First-principles data

compound & symmetry & system & theory & remark & result & observed \\
\hline
ordered Cs0.5Rb0.5Br & R-3m & - & DFT (r2SCAN) & - & ρ 3.480 g/cm^3; average nearest-neighbor distance 3.525 Å; length of lattice vector a 5.024 Å; lattice parameter c 24.77 Å; average nearest-neighbor distance at the 6-coordinate Rb site 3.489 Å & - \\
B7P2As3Sb2 & R3m & - & hybrid DFT (HSE06) & - & average volume per atom 14.2 Å³/atom & - \\
orthorhombic BaSi2 & - & uniaxial [001] strain of +1% & DFT (r2SCAN) & without LO-TO splitting & ω_max(Γ) 505 1/cm & BaSi2 (orthorhombic, Pnma): highest zone-centre phonon 486 cm⁻¹ (film, Raman microscopy) \\
Fr2CuAgTiS4 & C222 & +2% uniaxial strain along [010] & SCAN+rVV10 & - & average volume per atom 26.9 Å³/atom & - \\
InRh3 & I4/mmm & - & vdW-DF-cx & - & N(E) within ~0.2 eV of EF 1.060 states/eV per atom; average Fermi velocity 1.927 10⁵ m/s & - \\
Co2CaO6 & P-31m & in the unit cell of CaIr2O6 & PBEsol+DMFT & - & maximum long-time d-shell magnetic moment in the paramagnetic phase 1.709 μ_B; largest instantaneous d-shell moment m_inst 2.203 μ_B; quasiparticle mass renormalization 3.675 & - \\
RbCdSbBr3Cl3 & P1 & - & SOGGA & - & theoretical lowest direct bandgap 3.118 eV & - \\
Pd3Pt & I4/mmm & - & WC & - & average volume per atom 14.8 Å³/atom & - \\